First-principles data

Formula; Symmetry; Case; Method; Volume [Å³/atom]; lab value
BiLuSr2O6; C2/m; (010)-plane biaxial strain: +1.6%; PET-OMat-S (machine-learned potential); 15.3; -
NiIrSi4; R-3m; -; PET-OMAD-S (machine-learned potential); 14.2; -
GaMn3Hf2; R-3m; 10 GPa; PET-OMat-S (machine-learned potential); 13.8; -
SnSTe; P3m1; -; rVV10; 28.2; -
Zn2Cd5Se7; R3m; (0001)-plane biaxial strain: +1%; DFT (r2SCAN); 27.4; -
Br; I4/m; -; PET-MAD-S 1.6+D3(BJ) (machine-learned potential); 35.0; Br (Cmce): volume = 32.25 Å³/atom (80 K, diffraction)
Sr2SeI2; P-3m1; -; rev-vdW-DF2; 38.5; -
TaMo3C2N2; R-3m; -; DFT (PBEsol); 10.3; -
Ni2Co3Si5; P4/mmm; -; hybrid DFT (HSE06); 10.7; -
In2Ni3AgZr2; P-4m2; uniaxial [001] strain of -3%; PET-OMat-S (machine-learned potential); 16.6; -
Zn5Pd4Rh; P4/mmm; -; vdW-DF2; 15.8; -
Ga3Al3Ag2Fe; P-62m; -; DFT (r2SCAN); 15.5; -
WZr6; R-3; -; DFT (PBEsol); 21.0; -
MgCd3O4; P-4m2; -; DFT (PBEsol); 14.9; -
LuFeGe2; Cmcm; -; MACE-MPA-0 (machine-learned potential); 18.0; -
Au2TaNb2; I4/mmm; -; DFT (r2SCAN); 17.7; -
Ga2Ti5ZrO2; Amm2; -; MACE-MPA-0 (machine-learned potential); 14.2; -
CuIrCoTi; P4222; -; PET-OMat-S (machine-learned potential); 13.2; -
NiRu2Mo; P4/mmm; -; MACE-MPA-0 (machine-learned potential); 13.5; -
Ag6GeSO8; I41/amd; (001)-plane biaxial strain: +0.5%; MS-PBEl; 14.4; unstrained Ag6GeSO8 (I41/amd): volume = 14.42 Å³/atom (diffraction)
PtCo5WTi; Pmm2; -; mBEEF; 11.6; -
La5N4As; Immm; -; DFT (r2SCAN); 20.9; -
Pt5Ni4Au; P4/mmm; -; DFT (PBEsol); 13.5; -
C6H12N3OP; R3m; at 8 GPa; PET-OMat-S+D3(BJ) (machine-learned potential); 6.2; C6H12N3OP (R3m) at ambient pressure: volume = 7.89 Å³/atom (diffraction)
Al2In3P2Sb3; R3m; uniaxial [1-100] strain of +2.4%; DFT (PBEsol); 29.0; -
rock-salt GaTe; Fm-3m; -; DFT-LDA; 23.8; GaTe (C2/m): volume = 29.94 Å³/atom (diffraction)
In2CuCo3; P3m1; 4.5 GPa; PET-OMat-S (machine-learned potential); 14.5; -
Pd3In4; C2/m; -; SevenNet-0 (machine-learned potential); 21.5; -
Sn2K2O5; C2/m; -; DFT (PBEsol); 17.9; -
Mg5VO6; C2/m; -; DFT (PBEsol); 9.4; -
ferroelectric LiTaO3; R3c; +1% uniaxial strain along [1-100]; PET-OMAD-S (machine-learned potential); 10.6; unstrained LiTaO3 (R3c): volume = 10.57 Å³/atom (293 K, diffraction)
Ta2WVTe8; P3m1; -; r2SCAN+rVV10; 26.9; -